Calculated properties

Q: What does DFT (r2SCAN) give for monoclinic Ni3Si4 (C2/m) (+2.4% equibiaxial strain in (010)) (remark: doubtful: the k-mesh, or the interpolation on it, may be too coarse)?
A: The density of electronic states g(E) within roughly 0.2 eV on either side of the Fermi level is 0.309 states/eV per atom.

Q: What does PBEsol+D3(BJ) give for tetragonal AgCuBi2O2S2 (P-4m2)?
A: The m_h* (harmonic average over directions) is 0.521 m₀.

Q: What does DFT (r2SCAN) give for trigonal IrRhCoCu (P3m1) (↑↑↓↓ spin order) (remark: doubtful)?
A: The E − E(parallel-spin start) is 351.4 meV per Co atom.

Q: What does DFT (r2SCAN) give for orthorhombic Ca2Pt2Al (Immm) (ε_[001] = +0.75%, uniaxial)?
A: The lattice constant a is 4.118 Å, the length of lattice vector b is 5.703 Å, the c lattice constant is 9.104 Å, the density ρ is 7.724 g cm⁻³, the average nearest-neighbor distance ⟨d_NN⟩ is 2.734 Å and the shortest Al–X distance (X in the first shell) is 2.514 Å.

Q: What does B1WC give for LiSb3O4Cl2 (Amm2)?
A: The theoretical min. direct gap is 3.478 eV.

Task: estimate the DFT (PBEsol) result for hexagonal Na2SeS (P63mc).
Answer: theoretical min. direct gap 0.727 eV

Task: estimate the PET-OMAD-S (machine-learned potential) result for Ba5Ga5Al (P-6m2) (remark: without LO-TO splitting).
Answer: highest phonon wavenumber at q = 0 (without LO–TO splitting) 194 1/cm

Task: estimate the DFT (r2SCAN) result for anticotunnite Li2O (+1.5% equibiaxial strain in (100)).
Answer: mean atomic volume 8 A^3/atom
In experiments on unstrained Li2O (Fm-3m), the volume is 8.26 Å³/atom (diffraction).

Q: What does BLYP give for monoclinic Na2LaYS4 (P2/m)?
A: The m_h* (harmonic average over directions) is 0.720 m₀.

Task: estimate the HSE12 result for trigonal BaGeV2O8 (P-3m1).
Answer: theoretical electronic band gap 5.1 eV

Task: estimate the DFT (r2SCAN) result for Rh7Sn3 (C2/m) (+3% uniaxial strain along [010]) (remark: doubtful).
Answer: strain energy per atom 6.702 meV per atom

Task: estimate the N12 result for trigonal Co3RhNi2 (P3m1) (remark: doubtful: it includes the strain energy of another functional's geometry).
Answer: ΔE_f 0.1 eV atom⁻¹

Q: What does DFT (PBEsol) give for cubic ZrNb3N4 (Pm-3m) (in the ZrSc3N4 lattice)?
A: The density of electronic states g(E) within roughly 0.2 eV on either side of the Fermi level is 0.498 states/eV per atom.

Q: What does N12 give for MgSn3N4 (I4/mmm)?
A: The mean atomic volume is 12 A^3/atom.

Task: estimate the DFT (PBEsol) result for rhombohedral Mg4Au3In (R-3m) (remark: without LO-TO splitting).
Answer: highest phonon wavenumber at q = 0 (without LO–TO splitting) 247 1/cm

Q: What does MACE-MPA-0 (machine-learned potential) give for tetragonal Ti8Ni (I4/mmm) (remark: without LO-TO splitting)?
A: The highest phonon wavenumber at q = 0 (without LO–TO splitting) is 207 1/cm.

Task: estimate the hybrid DFT (HSE06) result for orthorhombic Ca2RuCoSn4 (Amm2) (+1.5% equibiaxial strain in (001)).
Answer: theoretical electronic band gap 0.0 eV

Task: estimate the r²SCAN+D3(BJ) result for monoclinic Hf2VS4Se2 (Cm).
Answer: theoretical electronic band gap 0.0 eV

Task: estimate the DFT (r2SCAN) result for tetragonal Na4UO5 (I4/m) (ε_[001] = +1.5%, uniaxial) (remark: without LO-TO splitting).
Answer: highest phonon wavenumber at q = 0 (without LO–TO splitting) 678 1/cm

Q: What does DFT (r2SCAN) give for hexagonal Mg4RhPdGe2 (P-6m2)?
A: The ΔE_f is -0.5 eV atom⁻¹.

Task: estimate the TASK result for hexagonal CaCdOS (P63mc) (ε_[0001] = +1.5%, uniaxial).
Answer: m_h* (harmonic average over directions) 0.650 m₀

Q: What does DFT (r2SCAN) give for rhombohedral Be3HgZn3Se7 (R3m)?
A: The mean atomic volume is 21 A^3/atom.

Task: estimate the PBEsol+D3(BJ) result for monoclinic CuInI4 (C2/m).
Answer: mean atomic volume 30 A^3/atom

Q: What does DFT-LDA give for monoclinic Cr2CdC (Cm) (120° magnetic spiral)?
A: The theoretical electronic band gap is 0.0 eV.

Q: What does DFT (r2SCAN) give for tetragonal Mg2PdH4 (I4/mmm)?
A: The mean atomic volume is 9 A^3/atom.

Task: estimate the PBEsol+SOC result for trigonal Na2IrF6 (P-31m).
Answer: largest local magnetic moment (spin contribution) 0.199 μB and largest orbital moment magnitude on any atom 0.422 μB

Q: What does DFT (PBEsol) give for orthorhombic In3GaP4 (Amm2) (+2.25% equibiaxial strain in (001))?
A: The CBM effective mass is 0.05 m₀.

Q: What does DFT (r2SCAN) give for monoclinic Pd8TeSe (C2) (+1% equibiaxial strain in (001))?
A: The mean atomic volume is 16 A^3/atom.

Q: What does rev-vdW-DF2 give for trigonal ZrAs2O6F2 (P-3m1) (ε_[0001] = +1.2%, uniaxial)?
A: The theoretical electronic band gap is 3.5 eV.

Q: What does DFT (r2SCAN) give for monoclinic Ba2Si3O8 (P21) (-0.75% equibiaxial strain in (001))?
A: The lattice constant a is 12.38 Å, the length of lattice vector b is 4.657 Å, the c lattice constant is 14.07 Å, the density ρ is 3.995 g cm⁻³, the average nearest-neighbor distance ⟨d_NN⟩ is 1.772 Å and the shortest O–X distance (X in the first shell) is 1.580 Å.
Experimentally, unstrained Ba2Si3O8 (phase not stated) has a density of 3.93 g/cm³ (given as specific gravity).

Task: estimate the DFT (r2SCAN) result for tetragonal HfVO4 (I41md).
Answer: density of electronic states g(E) within roughly 0.4 eV on either side of the Fermi level 0.251 states/eV per atom, spin polarization near E_F 99.95 % and largest local magnetic moment (spin contribution) 1.036 μB

Task: estimate the DFT (PBEsol) result for tetragonal GaBN2 (P-4m2).
Answer: bulk elastic modulus 264 GPa